Within r²SCAN, H4MnO2Br2 (C2/m) (+3% uniaxial strain along [010], other dimensions held) (remark: not the ground state) is found to have a hole mass (harmonic mean over directions) of 1.537 m_e, a largest spin moment on one atom of 4.549 μB, an energy relative to the unstrained cell of 1.139 meV/atom and a uniaxial stress, positive in tension of 1.073 GPa. KBi2 (No. 227) was studied in MACE-MPA-0 (machine-learned potential), where its energy of formation equals -0.3 eV per atom. Within GGA-PBE, AuGaS2 (No. 12) is found to have a density of states within about 0.2 eV of the Fermi level of 0.289 states/eV per atom and a mean Fermi velocity of 5.503 10⁵ m/s. GeSiO4 (C2) (+1.6% biaxial strain in the (001) plane) was studied in GLLB-SC, where its mean electron mass equals 0.65 electron masses. TlCaCl3 (No. 221) (constrained to the CsCaCl3 lattice) was studied in LDA, where its Poisson's ratio (Hill average) equals 0.313, its longitudinal speed of sound in a polycrystal equals 3.358 km/s, its transverse speed of sound in a polycrystal equals 1.753 km/s and its elastic Debye temperature equals 190.2 K. NbFeB (No. 69) was studied in GGA-PBE, where its density equals 7.683 g/cm³, its mean distance to the nearest neighbour equals 2.308 Å, its lattice constant a equals 4.715 Å, its lattice constant b equals 7.449 Å, its lattice constant c equals 7.856 Å and its mean distance from the Nb site to its 15 nearest neighbours equals 2.711 Å. In experiments on MoTe2 (P63/mmc), the band gap is 0.88 eV (2H, 300 K, infrared measurement at ambient conditions). 2H-MoTe2 (P63/mmc) was studied in HSE, where its theoretical band gap equals 1.2 eV. Within PBEsol+D3(BJ), AgInCuSn (No. 6) (at 2 GPa) is found to have a density of states within about 0.2 eV of the Fermi level of 0.352 states/eV per atom. Within GGA-PBE, PbSi3C2Ge2 (No. 35) (uniaxially strained by -3% along [001]) is found to have a density of states within about 0.2 eV of the Fermi level of 0.312 states/eV per atom, an energy relative to the unstrained cell of 4.318 meV/atom and a uniaxial stress, positive in tension of -2.713 GPa. MnCrC2O6 (R-3) was studied in GGA-PBE, where its energy of formation equals -1.4 eV per atom. Within PET-OMat-S (machine-learned potential), Ba2ZnBiSb (Ima2) (+1.2% biaxial strain in the (100) plane) is found to have a volume of 39 Å³ per atom. Within GGA-PBEsol, GeSi2O6 (No. 5) (-2.4% (001) biaxial strain) is found to have an energy relative to the unstrained cell of 3.848 meV/atom and a mean in-plane stress, positive in tension of -2.018 GPa.